- Zn2Fe5P (I4/mcm, no. 140): r2SCAN calculated density 7.40 g/cm³, energy above the lowest-energy combination of other phases 178 meV/atom, crystal binding energy relative to isolated atoms 3.67 eV atom⁻¹, total density of states (TDOS) at EF 0.31 per eV per atom
- NbPdCu3S4 (P-43m, no. 215): PBE formation energy per atom -0.47 eV atom⁻¹
- W9Fe2Cs3O30 (P1, no. 1): r2SCAN+U theoretical band gap Eg 1.13 eV
- Ni2Mg3La12 (I4/mmm, no. 139): r2SCAN net spin moment 0.14 μB/atom
- Zr2MnNaF11 (C2/m, no. 12): r2SCAN+U theoretical Eg (direct) 4.36 eV
- KLiSe (P4/nmm): r2SCAN+rVV10 average volume per atom 23.9 Å³ per atom; vs measured: volume = 24.62 Å³/atom (diffraction)
- BeCN2 (Cm, no. 8): r2SCAN+rVV10, at 300 K with vibrations V(300 K) from r2SCAN with phonon contributions 9.14 Å³ per atom
- MnCu2O3 (Cmc2_1, no. 36), transition: Curie: r2SCAN linear response, Monte Carlo Curie temperature from linear response 526 K
- PdRb3H3 (P4/mbm, no. 127): HSE06 theoretical band gap Eg 2.48 eV
- hexagonal CePO4: r2SCAN+U average volume per atom 15.9 Å³ per atom; vs measured: CePO4 (P21/c): volume = 12.45 Å³/atom (diffraction)
- GeReF8 (P4/mmm, no. 123): r2SCAN average volume per atom 12.2 Å³ per atom
- TiK2BrCl5 (I4mm, no. 107): r2SCAN+rVV10 net spin moment 0.00 μB/atom
- NaB2H7 (C2): HSE06 theoretical band gap Eg 7.19 eV
- Na2H2O (Pmn2_1, no. 31): PBE calculated density 1.46 g/cm³, crystal binding energy relative to isolated atoms 2.81 eV atom⁻¹
- NiW3B3H (Cmcm, no. 63): r2SCAN K0 318 GPa
- MoGaB (Cmcm): r2SCAN K0 226 GPa
- VOBr2 (Imm2, no. 44), double counting: following, kelvin: 600: PBEsol+DMFT at 600 K with no U on the anions magnetic-ion share of the DMFT DOS at the gap edge where that share is smaller (0 if gapless or if a wide band sets the gap) 73 %
- VTiF6 (P312, no. 149), transition: Curie: r2SCAN linear response Curie-Weiss temperature from linear response 111 K, magnon bandwidth from linear-response theory 26 meV, spin wave stiffness coefficient calculated by the linear-response method 110 meV Å²
- Ga3MgBa (I-4m2, no. 119): r2SCAN+rVV10 formation energy per atom -0.46 eV atom⁻¹
- V2NaF6 (Pc, no. 7): r2SCAN+U (remark: the magnetic order is undecided) largest atomic magnetic moment 1.88 μ_B, saturation magnetisation μ_0M_s 0.50 T, lowest energy among non-FM spin configurations, referenced to FM 1 meV per magnetic atom
- U2CaO6 (P-3m1, no. 164): r2SCAN average volume per atom 13.1 Å³ per atom
- Ta2CaRb2O7 (I4/mmm, no. 139): r2SCAN+rVV10 K0 107 GPa
- SnSrTe2 (P2_12_12_1, no. 19): PBE net spin moment 0.00 μB/atom
- Be6NiCo (P4/mmm, no. 123): r2SCAN calculated density 4.28 g/cm³, energy above the lowest-energy combination of other phases 61 meV/atom, crystal binding energy relative to isolated atoms 4.22 eV atom⁻¹, total density of states (TDOS) at EF 0.29 per eV per atom
- Lu3Ru9Si2B4 (P6/mmm): r2SCAN formation energy per atom -0.56 eV atom⁻¹
- Ba3In2P4 (C2/c): HSE06 theoretical Eg (direct) 1.82 eV
- ordered ScMg1.5Zn3.5 (P-3m1, no. 164): r2SCAN formation energy per atom -0.26 eV atom⁻¹
- MnK2IO6 (I4/mmm, no. 139): r2SCAN net spin moment 0.40 μB/atom
- BeLi2B2O5 (C222_1, no. 20): r2SCAN calculated density 2.94 g/cm³, energy above the lowest-energy combination of other phases 42 meV/atom, crystal binding energy relative to isolated atoms 5.96 eV atom⁻¹
- CdHg2I6 (I-42m, no. 121): r2SCAN formation energy per atom -0.47 eV atom⁻¹
- CsReF6 (P-1): HSE06 theoretical band gap Eg 1.95 eV
- Co3Li5O8 (R-3m, no. 166): r2SCAN (remark: the magnetic order is undecided) net spin moment 0.12 μB/atom